orthorhombic Tl₄(CO₃)Cl₂ in Pmm2
functional: r2SCAN+rVV10
enthalpy of formation: -1.20 eV/atom

monoclinic FeSiS in P2₁/c
functional: DFT-PBE
crystal density: 4.86 g cm⁻³
signed distance to the hull of all other phases (positive above): 178 meV/atom
atomization energy per atom: 4.57 eV/atom

Li11N4 in Pm
functional: DFT-r2SCAN
remark: the magnetic order is undecided
net magnetic moment μ: 0.06 μ_B/atom

monoclinic Fe₇Ge₄O₁₆ in P2/m
functional: r2SCAN+U
largest atomic magnetic moment: 4.01 μ_B
μ_0M_s: 1.19 T
E(lowest non-FM order) − E(FM): 2 meV per magnetic atom

trigonal NaAlSiO₄ in P-3
functional: r2SCAN+U
net magnetic moment μ: 0.00 μ_B/atom

Tb2O3 in R-3c
functional: DFT-HSE06
remark: 4f levels left out
theoretical min. direct gap: 6.07 eV
experiment: Tb2O3 (Ia-3): band gap = 3.8 eV (optical edge)

tetragonal AcBi₂O₄I in P4/mmm
functional: r2SCAN+rVV10
crystal density: 8.69 g cm⁻³
atomization energy per atom: 4.80 eV/atom

orthorhombic Be₂Al₂O₅ in C222₁
functional: DFT-r2SCAN
net magnetic moment μ: 0.00 μ_B/atom

SrZnSi2N4 in P6322
functional: DFT-r2SCAN
mean atomic volume: 13.3 Å3/atom

rhombohedral Rb₂LiGaF₆ in R-3m
functional: DFT-PBE
mean atomic volume: 14.9 Å3/atom
experiment: volume = 14.17 Å³/atom (diffraction)

trigonal Sc₂Ti₃B₄N₃ in P-3m1
functional: DFT-PBE
net magnetic moment μ: 0.00 μ_B/atom

orthorhombic Mn₄CoCuGa₂ in Pmn2₁
functional: DFT-r2SCAN
mean atomic volume: 13.5 Å3/atom